First-principles data

CsCl-type LaMg was studied in DFT-r2SCAN, where its formation energy per atom equals -0.1 eV/atom. In experiments on it, the formation enthalpy is -5.7 kcal/mol (298 K).
chalcopyrite CuGaTe2 was studied in HSE06, corrected for spin-orbit coupling, where its formation energy per atom equals -0.4 eV/atom. In the lab, it shows a formation enthalpy of -168.2 kJ/mol, or -0.4358 eV/atom.
Within rev-vdW-DF2, Pb3Bi2S6 (Cmcm) is found to have an isotropic modulus of rigidity of 16.5 GPa, an isotropic modulus of elasticity E of 44.7 GPa, a ν_iso of 0.359, an elastic constant C11 of 93.7 GPa, an elastic constant C12 of 40.9 GPa and an elastic constant C13 of 31.5 GPa.
AlPd2 (Pnma, orthorhombic) was studied in PBE0, where its atomic volume equals 14 Å³/atom.
Within DFT-PBEsol, AlCaF6Li (P-31c, trigonal) is found to have an isotropic modulus of rigidity of 36.9 GPa, an isotropic modulus of elasticity E of 94.3 GPa, a ν_iso of 0.277, an elastic constant C11 of 117 GPa, an elastic constant C12 of 43.4 GPa and an elastic constant C13 of 51.7 GPa. In experiments on it, the Young's modulus is 96 GPa.
Within r²SCAN+D3, CeB4 (P4/mbm) is found to have a formation energy per atom of -0.7 eV/atom.
Within HSEsol, beta-CdP2 (P43212) is found to have a calculated direct band gap of 2.24 eV. Experiment gives it a band gap of 2.02 eV (single crystal, 293 K).
hcp Er was studied in vdW-DF3-opt2, where its unit-cell edge length a equals 3.527 angstrom and its cell length c equals 5.472 angstrom. Experimentally, it has a = 3.56, c = 5.59 Å (hcp, 298 K).
Within PET-OMATPES (a learned potential that was trained on r²SCAN), at its own relaxed structure and not DFT's, Ge3Lu5 (P63/mcm, hexagonal) is found to have an atomic volume of 23 Å³/atom.
Within r²SCAN+rVV10, chalcopyrite CuFeS2 is found to have a μ_spin(Fe) of 3.34 μ_B. In the lab, it shows an ordered moment of 3.57 μB (chalcopyrite, tetragonal, for Fe, 4.2 K, powder neutron diffraction).
Within r²SCAN+D4, cubic SeZn is found to have an atomic volume of 22 Å³/atom. In experiments on it, the volume is 22.76 Å³/atom (diffraction).
Within MS2, orthorhombic Al2O12W3 (remark: without LO-TO splitting) is found to have a highest optical phonon frequency at Γ of 1058 cm^-1.